{"compound": "HfTiTaN3", "space_group": "P-3m1", "system": "+0.75% biaxial strain in the (0001) plane", "method": "DFT (LDA)", "volume [Å³ per atom]": 10.3}
{"compound": "CoPtNi2", "space_group": "Pmmm, no. 47", "method": "EAM (force field)", "bulk modulus [GPa]": 196}
{"compound": "GdBSiO5", "space_group": "P3121, no. 152", "method": "PBE+U", "theoretical gap between filled and empty bands at the mesh's k-points, which can be wider than the band gap (0 if under 0.1 eV) [eV]": 4.71}
{"compound": "TiZrO4", "space_group": "I41/a", "method": "DFT-r2SCAN", "remark": "doubtful: it includes the strain energy of another functional's geometry", "formation energy [eV per atom]": -3.55, "experiment": "TiZrO4 (Pbcn): formation enthalpy -2024.1 kJ/mol, or -3.4964 eV/atom (298 K)"}
{"compound": "CuCr2Se4", "space_group": "Fd-3m, no. 227", "method": "DFT-PBE", "density of states within about 0.4 eV of the Fermi level [states/eV per atom]": 0.360, "spin polarisation near the Fermi level [%]": 64.68, "largest spin moment on one atom [μB]": 2.717, "experiment": "ordered moment 2.81 μB (for Cr, neutron diffraction)"}
{"compound": "Al2NP", "space_group": "R3m", "system": "+1.5% biaxial strain in the (0001) plane, other dimensions held", "method": "DFT-PBE", "remark": "without LO-TO splitting", "highest zone-center phonon [cm⁻¹]": 621}
{"compound": "Sc3SbSeTe5", "space_group": "Cm", "method": "DFT-PBEsol", "volume [Å³ per atom]": 28.7}
{"compound": "NiSBr", "system": "two-dimensional structure", "method": "DFT-PBE", "density of states within about 0.2 eV of the Fermi level [states/eV per atom]": 0.686}
{"compound": "Ga6Al2NP7", "space_group": "Pm", "method": "GFN1-xTB (tight binding)", "volume [Å³ per atom]": 21.0}
{"compound": "rock-salt AgCl", "space_group": "Fm-3m, no. 225", "method": "GW (G0W0 from LDA)", "theoretical band gap [eV]": 2.35, "experiment": "band gap 3.2 eV (indirect)"}
{"compound": "SiO2", "space_group": "Ima2", "system": "+1% biaxial strain in the (001) plane", "method": "DFT-PBEsol", "lattice constant a [Å]": 9.963, "lattice constant b [Å]": 8.701, "lattice constant c [Å]": 5.157, "density [g/cm³]": 1.785, "mean distance to the nearest neighbour [Å]": 1.618, "shortest distance from O to its first shell of neighbours [Å]": 1.613, "experiment": "unstrained SiO2 (amorphous, fused quartz): density 2200 kg/m³ (298 K)"}
{"compound": "TiGeO4", "space_group": "Cmmm, no. 65", "system": "at 5 GPa", "method": "GW (G0W0 from PBEsol)", "theoretical band gap [eV]": 3.03}